Calculated properties

Experimentally, Al2 Lu1 (Fd-3m) has a band gap of 0 eV (a metal, no gap). Calculations on Al2 Lu1 (space group P6/mmm) with r²SCAN+SOC yield a theoretical band gap of 0.0 eV.
Calculations on W5AlN6 (space group P3m1) with MACE-MPA-0 (machine-learned potential) yield an atomic volume of 12 Å³ per atom.
Calculations on Br2 Ge1 I1 (space group C2/m) (at 2 GPa) with r²SCAN+D3(BJ) yield an orientationally averaged effective hole mass (harmonic average) of 1.785 m0.
Calculations on C10H12Cl2AgN4O2 (space group P-1) (at 1.5 GPa) with HSE06+D3(BJ) (remark: doubtful: the average over energy may be far from the value at the Fermi level itself, and can even change the other way) yield a density of states N(E) averaged over approximately EF ± 0.4 eV of 0.077 states/eV per atom.
With PET-OMat-S (machine-learned potential), we obtain for Au2 Gd2 In1 (space group P4/mbm) an atomic volume of 25 Å³ per atom.
Calculations on Ge4 Lu3 Sc1 (space group Cm) ((010) in-plane biaxial strain of +2%) with hybrid DFT (HSE06) (remark: doubtful: the average over energy may be far from the value at the Fermi level itself, and can even change the other way) yield a density of states N(E) averaged over approximately EF ± 0.2 eV of 0.370 states/eV per atom.
Calculations on Y4N2STeSe (space group P-1) (P-1 order with 80% unlike pairs) with SevenNet-l3i5+D3(BJ) (machine-learned potential) yield a shear sound speed (polycrystalline) of 2.247 km/s and a Debye temperature from elastic constants of 267.4 K.
With LDA+U, we obtain for Cu1 F4 Pb1 (space group C2/m) an electron band mass of 1.74 m0.
With B3PW91, we obtain for Se5 V2 (space group Pmmn) an onset energy of strong light absorption (abs. coeff. 10/μm) of 1.593 eV, a reflectance at 589 nm of 36.12 %, an index of refraction n for 589 nm light of 3.276, an optical extinction coefficient at a wavelength of 589 nm of 1.493, an index of refraction n for 193 nm light of 1.058 and an optical extinction coefficient at a wavelength of 193 nm of 1.560.
With DFT-PBEsol, we obtain for MnFe2Co3 (space group C2/m) a ΔHf of 0.1 eV/atom.
With HSEsol, we obtain for Cu5Au5Sn2 (space group P2) (at 7.5 GPa) an atomic volume of 15 Å³ per atom.
Calculations on Bi1 F6 Mn1 (space group R-3) with DFT (r2SCAN) yield a density of states N(E) averaged over approximately EF ± 0.2 eV of 0.414 states/eV per atom, a spin polarisation of the electronic states near the Fermi level of 100 % and a maximum local spin moment of 3.790 μ_B.
Calculations on Ge4 Ni3 Pt1 (space group Pm) with BLYP yield an atomic volume of 16 Å³ per atom.
With DFT (r2SCAN), we obtain for Al1 N2 O1 Ta1 (space group P4mm) (at 10 GPa) a theoretical band gap of 1.4 eV.
With DFT-PBEsol, we obtain for Cd2 Mg1 Te7 Zn4 (space group R3m) (at 4 GPa) an orientationally averaged effective hole mass (harmonic average) of 0.264 m0.
Calculations on Ge1 Rh2 Si1 Sr1 (space group I4mm) with hybrid DFT (HSE06) yield a shear sound speed (polycrystalline) of 3.146 km/s and a Debye temperature from elastic constants of 391.9 K.
With DFT (r2SCAN), we obtain for Fe2 S3 (space group P-31c) (remark: doubtful) an energy per atom referenced to the C2/m structure of -26.92 meV atom⁻¹.
Calculations on Hf1 N8 Ti6 Zr1 (space group Fmmm) ([100]–[010] shear strain: +3%) with DFT (r2SCAN) yield a density of states N(E) averaged over approximately EF ± 0.4 eV of 0.396 states/eV per atom, an E_strain of 4.650 meV atom⁻¹ and a tangential stress of 4.915 GPa.
With mBJ, we obtain for NaInSe2 (space group R-3m) (on the lattice of NaInS2) a theoretical band gap of 2.1 eV.
Calculations on Na1 Nd1 O2 (space group R-3m) (at 6 GPa) with MACE-MPA-0 (machine-learned potential) yield an atomic volume of 15 Å³ per atom.
Calculations on Hf2 Ni1 Pt1 Si4 (space group Pm) ((001) in-plane biaxial strain of -1.5%) with DFT (r2SCAN) yield a distance from Hf to its farthest first-shell neighbor of 3.682 angstrom and an εzz (z normal to the (001) plane) of 1.969 %.
With PET-MAD-S 1.6 (machine-learned potential), we obtain for B3 Ru2 (space group P63/mmc) ((11-20) in-plane biaxial strain of +2%) an E_strain of 14.77 meV atom⁻¹ and a mean in-plane stress (negative in compression) of 12.46 GPa.
With hybrid DFT (HSE06), we obtain for C8H32B6CrO2 (space group P21/c) (at 4.5 GPa) (remark: not the ground state; doubtful: the run may have ended in a false, metastable or unconverged electronic or spin state) a theoretical band gap of 3.4 eV.
Calculations on Al2 Ga2 In1 P5 (space group I-4m2) ((001) plane strained biaxially by -4.5%, remaining dimensions unchanged) with hybrid DFT (HSE06) yield a theoretical band gap of 1.8 eV.